Computed values

compound & space group & system & theory & result & lab value \\
\hline
cubic K2SnCl6 & Fm-3m & under biaxial strain of +1.5% in the (001) plane & DFT-PBE & strain-induced change in total energy 0.461 meV atom⁻¹; average in-plane stress (tensile positive) 0.234 GPa & - \\
cubic BaTiO3 & - & +0.5% uniaxial deformation along [110] & rigid-ion Morse (force field) & strain-induced change in total energy 0.228 meV atom⁻¹; applied uniaxial stress (σ > 0 for tension) 1.138 GPa & - \\
BaPbTi2O6 & P4/mmm & at the lattice parameters of BaPbHf2O6 & DFT-PBEsol & calculated direct band gap 1.667 eV & - \\
hcp Al & P63/mmc & - & DFT-PBE & wavenumber of the lowest-lying optical phonon at the Brillouin zone centre (negative if imaginary) 131.5 cm⁻¹ & - \\
GaAl2N3 & P3m1 & under biaxial strain of +2% in the (11-20) plane & GW (G0W0@PBE) & calculated electronic band gap 3.76 eV & GaAl2N3 (alloy, P63mc): band gap 4.87 eV (film, optical transmittance and reflectance) \\
Rb2NiF5 & Cmcm & - & PBE+U & average volume per atom 18.2 Å3/atom & - \\
BaPd2Sb2 & P4/mmm & under biaxial strain of +1% in the (001) plane & DFT-PBEsol & DOS near EF (about ±0.2 eV) 0.367 states/eV per atom; strain-induced change in total energy 1.744 meV atom⁻¹; average in-plane stress (tensile positive) 1.226 GPa & - \\
MgScTe2I & I-4m2 & - & DFT-PBEsol & formation enthalpy -0.88 eV per atom & - \\